## gallium mononitride
revPBE+D3 results
highest phonon at Γ with LO-TO splitting: 720 cm⁻¹
measured: zone-centre LO phonon = 91.2 meV, or 736 cm⁻¹

## Zn2MoO4(TeO3) (P21, No. 4)
SCAN results
lattice constant a: 5.151 Å
lattice constant b: 8.375 Å
lattice constant c: 7.244 Å
cell angle β: 99.35 degrees

## matlockite-type BaClF (P4/nmm)
optB86b-vdW results
formation energy: -3.52 eV/atom

## YCo3B2 (P6/mmm)
HSEsol results
lattice constant a: 5.023 Å
lattice constant c: 2.911 Å
measured: a = 5.033, c = 3.037 Å (polycrystal, powder XRD)

## rock-salt strontium monoxide
PBE0 results
volume: 17.1 Å³/atom
measured: volume = 17.18 Å³/atom (diffraction)

## dipotassium sulfate (Pnma, No. 62)
r2SCAN+D3 results
remark: the highest polar mode's
TO phonon at Γ: 1171 cm⁻¹

## LuAg2 (I4/mmm, No. 139)
PBEsol results
lattice constant a: 3.602 Å
lattice constant c: 9.015 Å
measured: a = 3.628, c = 9.113 Å (MoSi2 type)

## cubic GaV4S8
AM05 results
net magnetic moment: 0.03 μB/atom
measured: saturation moment per atom = 0.062 μB

## monoclinic gallium sesquioxide
r2SCAN+D3 results
elastic constant C33: 359 GPa
elastic constant C44: 57.0 GPa
elastic constant C66: 99.5 GPa

## hcp technetium (P63/mmc, No. 194)
r2SCAN+rVV10 results
cohesive energy: 6.65 eV per atom
measured: cohesive energy = 158 kcal/mol (298 K)

## thorium disilicide (P6/mmm, No. 191)
MACE-MPA-0 (a learned potential that was trained on PBE), at its own relaxed structure and not DFT's results
formation energy: -0.62 eV/atom
measured: formation enthalpy = -174.1 kJ/mol (hexagonal, 298 K)

## C14 ScMn2
LAK results
remark: in its own antiferromagnetic order
net magnetic moment: 0.00 μB/atom

## Th3P4-type La3S4
r2SCAN+D4 results
volume: 23.7 Å³/atom
measured: volume = 23.52 Å³/atom (diffraction)

## diberyllium carbide (Fm-3m, No. 225)
r2SCAN0 results
theoretical least direct gap: 6.16 eV

## Ag2In2GeSe6 (Cc, No. 9)
rev-vdW-DF2 results
formation energy: -0.32 eV/atom

## BaMn2P2 (I4/mmm)
r2SCANh results
theoretical least direct gap: 1.33 eV

## α-gallium monotelluride
B3LYP results
remark: it relaxed far from the starting structure
volume: 47.6 Å³/atom
measured: volume = 29.94 Å³/atom (diffraction)

## KOH (P21/c)
optB88-vdW results
lattice constant a: 5.623 Å
lattice constant b: 3.938 Å
lattice constant c: 7.849 Å
cell angle β: 110.67 degrees
measured: a = 5.947 Å (77 K, neutron powder diffraction, on the paper's own axes)

## Heusler Ru2TiSn (Fm-3m)
HSE06 results
theoretical band gap: 0.67 eV

## Swarts reagent (Ama2, No. 40)
PBE results
formation energy: -2.32 eV/atom
measured: formation enthalpy = -915.5 kJ/mol (orthorhombic, 298 K)

## akimotoite (magnesium metasilicate) (R-3, No. 148)
PBE+D3 results
elastic constant C33: 354 GPa
elastic constant C44: 102 GPa
elastic constant C66: 145 GPa
measured: C33 = 382 GPa (ilmenite, single crystal), C44 = 104 GPa (single crystal, Brillouin spectroscopy at room conditions), C66 = 152 GPa (ilmenite, single crystal)

## EuZn2P2 (P-3m1, No. 164)
r2SCAN+D3 results
spin moment of Eu: 6.78 μB

## hexagonal cadmium monosulfide
BLYP results
formation energy: -0.71 eV/atom
measured: formation enthalpy = -161.9 kJ/mol (single crystal, 298 K)

## EuO (Fm-3m)
vdW-DF3-opt2 results
elastic constant C33: 232 GPa
elastic constant C44: 56.3 GPa
elastic constant C66: 56.3 GPa
measured: C44 = 54 GPa (ultrasonic velocity)